First-principles data

We ran SCAN on Bi substituting for Ge (site 2 of 3) in GeSi3 (R3) (1 in 6) and found that its calculated largest gap near E_F is 0.425 eV and its calculated highest occupied to lowest unoccupied eigenvalue gap is 0.000 eV.

When a neutral sulfur antisite on the selenium site (S_Se) in a sheet of ordered GaSe₀.₅S₀.₅ (36-site supercell) is calculated with HSE06, the calculated largest gap near E_F is 3.143 eV and the calculated highest occupied to lowest unoccupied eigenvalue gap is 3.143 eV.

When a tungsten dopant on an iodine site (W_I) in hexagonal LiIO₃ (site fraction 1/6) is calculated with HSE06, the calculated largest gap near E_F is 4.250 eV, the calculated highest occupied to lowest unoccupied eigenvalue gap is 0.000 eV, the M_tot per cell is 1 μ_B and the maximum spin magnetic moment on a single atom is 0.206 μ_B. Experiment gives undoped LiIO3 (P63) a band gap of 4.37 eV (room-temperature experimental gap).

When an arsenic dopant on a tellurium site (As_Te) in skippenite (Bi₂Se₂Te) (site fraction 1/7) is calculated with PBE+D3(BJ), the calculated largest gap near E_F is 0.544 eV and the calculated highest occupied to lowest unoccupied eigenvalue gap is 0.000 eV. Experimentally, undoped Bi2Se2Te (alloy, R-3m) has a band gap of 0.25 eV (ARPES at 10-80 K).